| Formula | Space group | System | Functional | Remark | Result | expt. |
|---|---|---|---|---|---|---|
| BeAlBC<sub>2</sub> | P2/m | - | HSE06 hybrid DFT | - | calculated direct band gap 3.13 eV | - |
| SmHoIn<sub>2</sub>O<sub>6</sub> | Amm2 | - | rev-vdW-DF2 | 4f moments left out | magnetic moment per atom 0.00 μB per atom | - |
| MgVReO7 | R3, #146 | - | r2SCAN meta-GGA | - | magnetic moment per atom 0.00 μB per atom | - |
| LuTa<sub>3</sub>B<sub>8</sub> | P6/mmm | - | r2SCAN meta-GGA | - | volume 9.5 Å3/atom | - |
| LaFe9Si4 | I4/mcm | - | r2SCAN meta-GGA | - | volume 13.5 Å3/atom | - |
| Rb<sub>2</sub>PtI<sub>6</sub> (rubidium hexaiodoplatinate) | Fm-3m | - | rev-vdW-DF2 | - | E<sub>f</sub> -0.80 eV/atom | - |
| CsNiCl<sub>3</sub> (cesium nickel trichloride) | P6<sub>3</sub>/mmc | transition: Néel | r2SCAN+U fit to orders | - | Curie-Weiss temperature from energy mapping -11 K | Curie-Weiss temperature -69 K (magnetic susceptibility) |
| CsAuO<sub>2</sub> | I-42d | - | DD-r2SCANH with spin-orbit coupling | - | calculated band gap E<sub>g</sub> 5.11 eV | - |
| Be4OI6 | R3 | - | G0W0 with spin-orbit coupling | - | calculated band gap E<sub>g</sub> 5.45 eV | - |
| MnNbF<sub>6</sub> | P-1 | - | r2SCAN+U | - | magnetic moment per atom 0.00 μB per atom | - |
| KGd<sub>2</sub>Cl<sub>4</sub>F<sub>3</sub> | Cmmm | - | r2SCAN meta-GGA | the magnetic order is undecided | maximum local moment m<sub>max</sub> 6.84 Bohr magnetons; spontaneous magnetization 0.00 T; energy of the lowest non-ferromagnetic order relative to the ferromagnetic state 0.0 meV per magnetic atom | - |
| NaEu<sub>3</sub>N | P6<sub>3</sub>/mmc | - | r2SCAN meta-GGA | - | maximum local moment m<sub>max</sub> 6.71 Bohr magnetons; spontaneous magnetization 0.00 T; absolute spin polarisation at the Fermi level 0.0 %; energy of the lowest non-ferromagnetic order relative to the ferromagnetic state -12 meV per magnetic atom | - |
| Rb2NaScAs2O6 | P-3m1 | - | HSE06 hybrid DFT | - | calculated band gap E<sub>g</sub> 4.59 eV | - |
| vacancy-ordered double perovskite rubidium hexachlorotellurate | - | - | r2SCAN+rVV10 | - | volume 29.0 Å3/atom | volume 29.66 Å³/atom (diffraction) |
| Hf4Fe5Co2Ni | P2 | - | r2SCAN meta-GGA | - | maximum local moment m<sub>max</sub> 2.50 Bohr magnetons; spontaneous magnetization 0.80 T; absolute spin polarisation at the Fermi level 41 %; energy of the lowest non-ferromagnetic order relative to the ferromagnetic state 83 meV per magnetic atom | - |
| Mn2AlIrO6 | R3 | - | r2SCAN+U | - | E<sub>f</sub> -2.01 eV/atom | - |
| Zr6RhPd2 | I4/mcm | - | r2SCAN meta-GGA | - | elastic shear modulus 12 GPa; elastic modulus (E) 35 GPa | - |
| WSeBr | F-43m | - | r2SCAN+D4 | - | E<sub>f</sub> -0.52 eV/atom | - |
| MnAsO<sub>4</sub> (manganese(III) arsenate) | C2/c | - | r2SCAN+U | - | E<sub>f</sub> -1.68 eV/atom | - |
| Cs<sub>3</sub>TaTe<sub>4</sub> | I-43m | - | DFT (PBE) | - | magnetic moment per atom 0.00 μB per atom | - |
| K<sub>2</sub>Ag<sub>3</sub>InTe<sub>4</sub> | P4<sub>2</sub>/mcm | - | HSEsol | - | calculated direct band gap 1.15 eV; calculated E<sub>g</sub>^SOC 0.91 eV; crystallographic density D<sub>x</sub> 5.65 g/cm³; energy relative to the most stable decomposition products 18 meV/atom | - |
| strontiohurlbutite (SrBe<sub>2</sub>(PO<sub>4</sub>)<sub>2</sub>) | - | - | a fit to the RPA's screening (on r2SCAN's bands) | - | screening parameter μ 1.41 Å⁻¹ | - |
| PtBe | Pnma | - | r2SCAN meta-GGA | - | calculated band gap E<sub>g</sub> 0.00 eV | - |
| shandite-type Ni<sub>3</sub>Sn<sub>2</sub>S<sub>2</sub> | R-3m | - | r2SCAN meta-GGA | - | calculated band gap E<sub>g</sub> 0.00 eV | band gap 0 eV (metallic, no gap) |